First-principles data

With DFT (r2SCAN), we obtain for PbMg2Se2Te in Immm an electron band mass of 0.32 m₀.

Calculations on pseudobrookite-type Ti$_{2}$MgO$_{5}$ with DFT (r2SCAN) (remark: doubtful) yield an electron band mass of 1.89 m₀.

As measured, ReSTe (F-43m) has a volume of 21.19 Å³/atom (diffraction). Calculations on ReSTe in P-6m2 with rev-vdW-DF2 yield an average volume per atom of 21.1 Å³ per atom.

Calculations on Ni$_{5}$In$_{2}$Bi intermetallic in I4/mmm with DFT-PBEsol yield a bulk modulus K of 142 GPa.

Calculations on the sodium chromium oxide Na$_{2}$CrO$_{4}$ in R-3 (under biaxial strain of -1% in the (0001) plane) with hybrid DFT (HSE06) yield a theoretical E$_{gap}$ of 4.40 eV.

Calculations on the potassium copper sulfide KCu$_{4}$S$_{3}$ in P4/mmm (+2% equibiaxial strain in (001), other strain components zero) with DFT (r2SCAN) yield an average nearest-neighbour interatomic distance of 2.463 angstrom, a minimum first-shell distance around Cu of 2.306 angstrom and a distance from Cu to its farthest first-shell neighbor of 2.931 angstrom.

Calculations on the magnesium vanadium oxide Mg$_{2}$VO$_{3}$ in Immm with hybrid DFT (HSE06) yield a magnetic moment of 0.00 μB/atom.

Calculations on the tantalum titanium gallium carbide Ta$_{5}$TiGa$_{2}$C$_{2}$ in Amm2 with hybrid DFT (HSE06) yield a ΔE$_{f}$ of -0.66 eV/atom.